DFT results

With r²SCAN, we obtain for ordered Hf0.5Zr0.5Se2 (No. 7) a theoretical min. direct gap of 1.255 eV. Calculations on WVO4 (Cmmm) (no spin) with GGA-PBE yield an average volume per atom of 11 A^3/atom. Calculations on K2VSbO6 (No. 225) (at 9 GPa) with PBE+D2 yield a theoretical min. direct gap of 1.319 eV. Calculations on GeScBiTe4 (Cccm) with PET-OMat-S (machine-learned potential) yield a highest Γ-point phonon frequency of the simulation cell of 225.9 1/cm and a configurational energy (I-4m2 ordering taken as zero) of -15.49 meV/atom. Calculations on Pt4ZrSe10 (No. 164) with LAK yield a density of states N(E) averaged over approximately E_F ± 0.4 eV of 0.139 states/eV per atom. With GGA-PBEsol, we obtain for La5Si3 (No. 140) an a-axis length of 7.928 Å, a lattice parameter c of 13.57 Å, a ρ of 6.062 g/cc, a ⟨d_NN⟩ of 2.974 Å, a d_min(La–first shell) of 3.081 Å and a longest La bond length in the first coordination shell of 3.542 Å. Experimentally, La5Si3 (I4/mcm) has a = 7.95 Å and a density of 5.828 g/cm³ (X-ray). With GGA-PBEsol, we obtain for Mg2Zn3O5 (Imm2) (-2.25% biaxial strain in the (001) plane, other dimensions held) an E_strained − E_unstrained of 11.83 meV/atom and an average in-plane stress (tensile positive) of -7.120 GPa. Calculations on a two-dimensional crystal of GeSe (germanium(II) selenide) (in-plane ε_xx = ε_yy = -1%) with LDA (remark: without LO-TO splitting) yield a highest-frequency Γ mode without LO–TO splitting of 234 1/cm. Calculations on Cu3Au-type TaIr3 with LDA yield an average volume per atom of 14 A^3/atom. In experiments on TaIr3 (Pm-3m), the volume is 14.67 Å³/atom (diffraction). Calculations on LuMnSi2 (No. 62) with GGA-PBE yield a net spin moment of 0.0 μB/atom. With GGA-PBEsol, we obtain for chalcopyrite silver thioaluminate (remark: without LO-TO splitting) a highest-frequency Γ mode without LO–TO splitting of 435 1/cm. Calculations on Co3Ni4Ge4 (No. 156) (+0.5% equibiaxial strain in (11-20)) with PET-OMat-S (machine-learned potential) yield an average volume per atom of 12 A^3/atom. With PBE+D3(BJ), we obtain for ordered In0.75Ga0.25Se0.75S0.25 (No. 156) ((0001) in-plane biaxial strain of +3%, no out-of-plane cell relaxation) a ⟨d_NN⟩ of 2.615 Å, a d_min(S–first shell) of 2.571 Å and a longest S bond length in the first coordination shell of 2.571 Å. With GGA-PBE, we obtain for AgCrSeTe (No. 160) (+3% equibiaxial strain in (0001)) (remark: doubtful: it includes the strain energy of another functional's geometry) an E_strained − E_unstrained of -4.299 meV/atom. With PET-MAD-S 1.6 (machine-learned potential), we obtain for Nb4CN3 (C2/m) (P-3m1 order) a configurational energy (Pmm2 ordering taken as zero) of -3.137 meV/atom. With GW (G₀W₀@PBE), we obtain for ordered In0.5Al0.5P (No. 156) a theoretical min. direct gap of 2.312 eV. Experimentally, In0.5Al0.5P (zincblende random alloy, F-43m) has a smallest direct gap of 2.6 eV (film, low-temperature optical absorption). With GGA-PBEsol, we obtain for CsScNb2O7 (No. 123) a ρ of 4.865 g/cc, a ⟨d_NN⟩ of 2.077 Å, an a-axis length of 3.824 Å, a lattice parameter c of 11.10 Å and an average distance from the Sc site to its 12 nearest neighbors of 2.575 Å. Calculations on Ta4Nb2N3 (No. 12) with GGA-PBE yield an average volume per atom of 14 A^3/atom. Calculations on HgCoVO4 (Cmcm) with PBE+U yield a formation energy of -1.5 eV atom⁻¹. Calculations on Sc (scandium) (No. 225) with GGA-PBEsol yield a ρ of 3.166 g/cc, a ⟨d_NN⟩ of 3.219 Å, an a-axis length of 4.552 Å and an average distance from the Sc site to its 12 nearest neighbors of 3.219 Å. Experimentally, Sc (Fm-3m) has a = 4.541 Å (diffraction). Experimentally, Sc (hcp, P63/mmc) has a density of 2.98 g/cm³ (293 K). With LDA, we obtain for TiPtS2Se2 (No. 156) a density of states N(E) averaged over approximately E_F ± 0.2 eV of 0.374 states/eV per atom. With LDA, we obtain for ordered GaSe0.75S0.25 (No. 6) a directional harmonic mean hole mass ⟨1/m_h*⟩⁻¹ of 0.238 m0. With GGA-PBE, we obtain for Nb2W5 (C2/m) (-0.5% biaxial strain in the (010) plane) an average volume per atom of 17 A^3/atom. Calculations on wurtzite lithium chloride (ε = +1.6% along [0001], all other strain components zero) with GGA-PBE yield a lowest q = 0 optical phonon frequency ν_opt (minus sign if imaginary) of 71.94 1/cm and a ⟨ε_∞⟩ of 2.442. When unstrained LiCl (Fm-3m) is measured, the electronic permittivity is 2.76 (square of refractive index, labelled sodium D line). Calculations on Sb2Te3 (diantimony tritelluride) (No. 62) (under uniaxial strain of +2.4% in the [001] direction) with PBE+D3(BJ) yield an average volume per atom of 32 A^3/atom. Experimentally, unstrained Sb2Te3 (R-3m) has a volume of 31.97 Å³/atom (302 K, diffraction). Calculations on BeCd2MgSe4 (Pmm2) with PET-OMat-S (machine-learned potential) yield a formation energy of -0.8 eV atom⁻¹. Calculations on CaCdZn6S8 (No. 111) with PBE+D3(BJ) yield an effective mass of electrons of 0.18 m0. With GGA-PBEsol, we obtain for W2O3S3 (No. 35) an average volume per atom of 24 A^3/atom. Calculations on Ca2GaPb (No. 38) with r²SCAN yield a density of states N(E) averaged over approximately E_F ± 0.2 eV of 0.275 states/eV per atom and a mean carrier speed at the Fermi energy of 4.973 10⁵ m/s. With GGA-PBE, we obtain for IrPd2NiGe2 (No. 115) (ε = +1.6% along [001], all other strain components zero) a ⟨d_NN⟩ of 2.472 Å, a d_min(Ge–first shell) of 2.467 Å and a longest Ge bond length in the first coordination shell of 2.761 Å. Calculations on PbGeCTe (No. 156) (at the lattice parameters of PbGeCSe) with RPBE yield a density of states N(E) averaged over approximately E_F ± 0.2 eV of 0.226 states/eV per atom and a mean carrier speed at the Fermi energy of 12.75 10⁵ m/s. Calculations on cubic lanthanum aluminium oxide (No. 221) ((001) in-plane biaxial strain of +2%, no out-of-plane cell relaxation) with revPBE+D3(BJ) yield a theoretical min. direct gap of 3.356 eV. When unstrained LaAlO3 (perovskite, R-3c) is measured, the band gap is 5.6 eV.